Relaxed structures from a DFT study of Pd on Mo's site in MoS2 (R3m)

They can include metastable forms and reference structures, such as a clean host or a free molecule. Learned potentials proposed many of the starting structures, and made any amorphous part.

A periodic cell (Mo15PdS32, charge -1, net moment 1 μB), relaxed in DD-RSH-CAM:
48
Lattice="6.3508 -3.6667 -6.1949 0 7.3333 -6.1949 6.3508 3.6667 6.1949" pbc="T T T"
S 9.48 3.629 -7.771
S 10.973 6.334 -7.85
S 6.32 -1.773 -7.656
S 7.919 0.937 -7.733
S 6.322 3.658 -7.748
S 4.76 6.401 -7.737
S 1.588 6.374 -7.647
Mo 7.913 -0.821 -6.157
Mo 6.334 1.846 -6.195
Mo 9.504 1.836 -6.206
Mo 4.76 4.575 -6.197
Mo 7.913 4.57 -6.226
Mo 3.235 7.267 -6.156
Mo 6.334 7.327 -6.198
S 11.143 6.427 -4.797
S 6.349 3.674 -4.665
S 9.511 3.673 -4.689
S 7.949 6.406 -4.697
S 6.326 -1.653 -4.588
S 4.742 0.949 -4.636
S 7.936 0.99 -4.635
S 3.186 3.638 -4.639
S 1.7 6.316 -4.592
S 4.811 6.392 -4.633
S 7.887 -0.927 -1.565
S 9.51 1.84 -1.554
S 11.099 4.606 -1.556
S 6.346 7.311 -1.553
S 9.531 7.314 -1.556
S 3.134 1.817 -1.488
S 6.318 1.828 -1.538
S 4.741 4.562 -1.538
S 7.923 4.575 -1.538
Mo 9.499 -0.028 -0.079
Mo 4.717 8.216 -0.069
Mo 4.748 2.74 0.009
Mo 7.915 2.735 -0.013
Mo 11.048 2.83 0.01
Mo 6.327 5.483 -0.013
Mo 9.523 5.5 -0.002
Mo 7.961 8.144 0.007
Pd 0.488 0.298 0.142
S 3.162 1.837 1.547
S 6.344 1.828 1.537
S 9.503 1.794 1.502
S 4.746 4.579 1.53
S 7.916 4.569 1.523
S 6.301 7.325 1.505
